[HSE12s] silicon(IV) sulfide (SiS2), nanosheet, two layers, turned 180°, S over S: computed direct gap E_g,dir = 2.894 eV
[MACE-MPA-0 (machine-learned potential)] Pt2B (Pnnm): Θ_D (elastic) = 248.0 K
[EAM (force field)] W (Im-3m): longitudinal sound velocity v_l (polycrystalline) = 5.193 km s⁻¹, isotropic aggregate V_S = 2.869 km s⁻¹, Θ_D (elastic) = 378.9 K [lab value: longitudinal speed of sound 5174 m/s, transverse speed of sound 2879 m/s (bcc, polycrystal), Debye temperature 400 K (compiled low-temperature limit)]
[DD-r2SCANH] Rb2SrCaAsP (Pmm2), 1 + 1 superlattice: computed electronic band gap = 2.36 eV
[vdW-DF] orthorhombic CuGa2InLa (Imm2, no. 44): N(E) within ~0.4 eV of E_F = 0.328 states/eV per atom
[PET-MAD-S 1.6 (machine-learned potential)] hexagonal CaGeHg (P63/mmc, no. 194): bulk elastic modulus = 51 GPa
[HSE06] monoclinic CoGe2PdPt6Si2 (Pm, no. 6), 1 + 1 superlattice: volume = 14.5 A^3/atom
[AM05] orthorhombic SSeSn3Te (Imm2, no. 44) (remark: doubtful: it includes the strain energy of another functional's geometry): heat of formation = -0.33 eV/atom
[r²SCAN] cubic AgLi2Sb (F-43m, no. 216): theoretical density = 5.623 g/cm3, nearest-neighbor distance averaged over all atoms = 2.858 Å, a-axis lattice constant = 6.601 Å, mean nearest-neighbour (NN) distance of silver for a coordination number of 8 = 2.858 Å [lab value: a = 6.583 Å (diffraction)]
[LC-ωPBE] monoclinic ordered K0.5Rb0.5GdSeS (Pm, no. 6), 2 + 2 superlattice: maximum spin magnetic moment on a single atom = 6.992 Bohr magnetons
[r²SCAN] NiPtO4 (P-3m1), 4 + 4 superlattice (remark: doubtful: it includes the strain energy of another functional's geometry): heat of formation = -0.62 eV/atom
[HSE06] orthorhombic ordered Ba0.5Sr0.5AuP (Pmm2, no. 25), 2 + 2 superlattice: computed electronic band gap = 0.00 eV